{"compound": "LiAs", "space_group": "P21/c", "method": "r²SCAN shifted to the HSE06 gap", "calculated absorption onset energy minus bandgap [eV]": 0.49, "E_onset (direct absorption, α = 10/μm) [eV]": 1.77, "linear absorption coefficient (direct transitions, 589 nm) [per μm]": 25, "η_max of an ideal 0.5 μm thick solar cell (direct transitions only) [%]": 19.7}
{"compound": "GaPO4", "space_group": "I-4", "method": "r²SCAN shifted to the HSE06 gap", "ordinary index n_o at 589 nm (E ⊥ c)": 1.54, "c-axis refractive index at 589 nm": 1.53, "measured": "GaPO4 (P3121): refractive index 1.599 (single crystal, in the basal plane), refractive index 1.611 (single crystal, along c)"}